First-principles data

| Compound | Space group | Case | Functional | Remark | Result | experiment |
|---|---|---|---|---|---|---|
| NaAgLiSb | P6_3mc, No. 186 | - | PBEsol0 | - | mean atomic volume 21.3 A^3/atom | - |
| perovskite KTaO3 | - | starting from the Pm-3m structure | r2SCAN | - | bulk elastic modulus 210 GPa | bulk modulus 235 GPa (cubic perovskite, adiabatic) |
| RbNaZnS2 | C2/c, No. 15 | - | BLYP+D3(BJ) | - | enthalpy of formation -1.44 eV per atom | - |
| La3In2Al | P-3m1, No. 164 | - | r2SCAN | - | electronic DOS in a window of about ±0.2 eV centered on the Fermi energy 0.398 states/eV per atom; orientationally averaged unscreened plasma frequency 3.148 eV; basal-plane Drude plasma energy ħω_p 3.135 eV; unscreened plasma frequency along c 3.174 eV; directionally averaged resistivity–mean free path product 33.20 10⁻¹⁶ Ω m²; resistivity–mean free path product in the basal plane 33.30 10⁻¹⁶ Ω m² | - |
| In4GeO8 | C2/m, No. 12 | - | LDA | - | CBM effective mass 0.21 m0 | - |
| InTe | Fm-3m | -2% uniaxial strain along [111] | N12 | - | mean atomic volume 29.4 A^3/atom | unstrained InTe (Fm-3m): volume 29.22 Å³/atom (diffraction) |
| In2SnSe5 | P1, No. 1 | - | WC | - | theoretical minimum direct band gap 0.942 eV | - |
| Y3AgAu2Cu3In3 | Imm2 | - | HSE06 | - | mean atomic volume 19.8 A^3/atom | - |
| Ir2Pt | Immm | - | HSE06 | - | electronic DOS in a window of about ±0.2 eV centered on the Fermi energy 0.862 states/eV per atom; ⟨v_F⟩ 5.718 10⁵ m/s | - |
| Ba2LaRuO6 | P-1, No. 2 | - | SevenNet-l3i5+D3(BJ) (machine-learned potential) | not the ground state | lowest Γ-point phonon frequency excluding acoustic modes (imaginary reported as negative) 43.94 cm^-1 | - |
| Li4CuNBrCl | Imm2, No. 44 | - | DSH | - | theoretical E_gap 3.87 eV | - |
| Hf2PSe2 | R-3m | - | rVV10 | without LO-TO splitting | highest phonon wavenumber at q = 0 (without LO–TO splitting) 354 cm^-1 | - |
| BiAsS3 | Pmn2_1, No. 31 | - | r2SCAN+D3(BJ) | - | average bond length from Bi to its 3 closest atoms 2.676 Å | - |
| CoBi2O6 | P-31m, No. 162 | - | r2SCAN | without LO-TO splitting | highest phonon wavenumber at q = 0 (without LO–TO splitting) 511 cm^-1 | - |
| TiSi2C3 | P3m1, No. 156 | - | HSE06 | doubtful | CBM effective mass 0.75 m0 | - |
| NbBTe | R-3m, No. 166 | - | optB86b-vdW | - | enthalpy of formation -0.59 eV per atom | - |
| cubic perovskite CsMgCl3 | Pm-3m | at 2 GPa | DD-RSH-CAM | - | theoretical E_gap 7.48 eV | CsMgCl3 (P63/mmc) at ambient pressure: band gap 8.5 eV |
| Ta3W2Co | P4/mmm, No. 123 | - | SG4 | - | electronic DOS in a window of about ±0.2 eV centered on the Fermi energy 0.836 states/eV per atom | - |
| H3S2 | P1, No. 1 | - | HSE06+D3 | without LO-TO splitting | highest phonon wavenumber at q = 0 (without LO–TO splitting) 2724 cm^-1 | - |
| TiVCo2Sb2 | P-4m2 | - | LDA | - | electronic DOS in a window of about ±0.2 eV centered on the Fermi energy 0.853 states/eV per atom; spin polarisation in the vicinity of the Fermi level 83.11 %; max. atomic spin moment m_s 0.938 Bohr magnetons | - |
| CoPtB2 | Amm2, No. 38 | lattice fixed to that of CoNiB2 | PBEsol | without LO-TO splitting | highest phonon wavenumber at q = 0 (without LO–TO splitting) 852 cm^-1 | - |
| Hf3Zn | P4/mmm, No. 123 | - | HSE06 | - | electronic DOS in a window of about ±0.2 eV centered on the Fermi energy 0.677 states/eV per atom; ⟨v_F⟩ 3.805 10⁵ m/s; Voigt–Reuss–Hill shear modulus 62.73 GPa; polycrystalline Young's modulus (Hill) 158.6 GPa; single-crystal elastic constant C11 193.9 GPa; single-crystal elastic constant C12 53.48 GPa | - |
| LaLuV2O8 | I-4m2, No. 119 | +1% isotropic strain within the (001) plane | r2SCAN | - | relative change in the (001) interplanar spacing -0.530 % | - |
| InAl4Sb5 | Imm2, No. 44 | - | PBEsol | - | enthalpy of formation -0.11 eV per atom | - |